{"formula": "Ga₂AlP₃(1 0 0) surface", "sg": "I4̄m2", "case": "5.8 Å thick layer", "xc": "PBEsol", "valence band maximum below the vacuum level [eV]": 5.50}
{"formula": "HfZrN(0 1 0) surface", "sg": "Cmmm", "case": "15.4 Å thick layer", "xc": "PBE", "surface formation energy [J m-2]": 2.11}
{"formula": "MnS₂ (manganese disulfide)", "sg": "P1̄", "xc": "PET-OMat-S+D3(BJ) (machine-learned potential)", "remark": "without LO-TO splitting", "highest Γ-point phonon frequency [cm-1]": 478, "measured": "MnS2 (pyrite, Pa-3): highest zone-centre phonon 480 cm⁻¹ (powder, Raman scattering in diamond anvil cell)"}
{"formula": "Si₂CGe(1 0 0) surface", "sg": "Pmn2₁", "case": "6.7 Å thick layer", "xc": "r²SCAN", "valence band maximum below the vacuum level [eV]": 5.19}
{"formula": "Sr₃As₄", "sg": "Fdd2", "xc": "PBE+D3", "calculated band-gap energy [eV]": 0.57}
{"formula": "ScInGa₂O₆", "sg": "P3̄m1", "xc": "SevenNet-l3i5 (machine-learned potential)", "Voigt–Reuss–Hill shear modulus [GPa]": 74.47, "VRH-averaged elastic modulus E [GPa]": 195.2, "elastic tensor component C11 [GPa]": 259.8, "elastic tensor component C12 [GPa]": 134.8, "elastic tensor component C13 [GPa]": 124.8, "elastic tensor component C33 [GPa]": 255.1}
{"formula": "hexagonal cadmium sulfide(112̄0) surface", "case": "6.3 Å thick layer", "xc": "HSE06@PBE", "calculated smallest valence-to-conduction band gap at the same k-point [eV]": 2.867, "measured": "bulk CdS (greenockite, P63mc): band gap 2.4 eV"}
{"formula": "CaF2-type nickel disilicide", "xc": "PBE", "a [Å]": 5.443, "ρ [g cm⁻³]": 4.730, "average nearest-neighbor distance [Å]": 2.357, "avg. distance from Ni to its 8 NNs [Å]": 2.357, "measured": "a = 5.406 Å (cubic Fm-3m, diffraction), density 4.803 g/cm³ (cubic)"}
{"formula": "HfWTi₂O₈", "sg": "Cmm2", "case": "neutral Hf on the Ti site (site 1 of 2), periodic cell with 24 atoms", "xc": "PBEsol", "DOS within ~0.4 eV of EF [states/eV per atom]": 0.395, "DOS spin polarization near EF [%]": 28.37, "total spin moment ms of the cell [μB]": 1.897, "maximum atom-resolved spin moment [μB]": 0.618}
{"formula": "Al3GaO6", "sg": "Pm", "xc": "PW91", "calculated band-gap energy [eV]": 3.47, "measured": "Al3GaO6 (alloy, R-3c): band gap 7.88 eV (film, XPS energy-loss onset)"}
{"formula": "K₂ZrO₃ (potassium zirconate)", "sg": "Pnma", "case": "neutral O self-interstitial, 24-atom host supercell, chemical potentials taken from the elemental phases", "xc": "SevenNet-l3i5 (machine-learned potential)", "remark": "doubtful", "defect formation energy [eV]": 0.21}
{"formula": "Hf₂SSe₂Te", "sg": "Pm", "case": "2D form, 4-layer", "xc": "PBE+D3(BJ)", "remark": "doubtful", "work function [eV]": 4.90}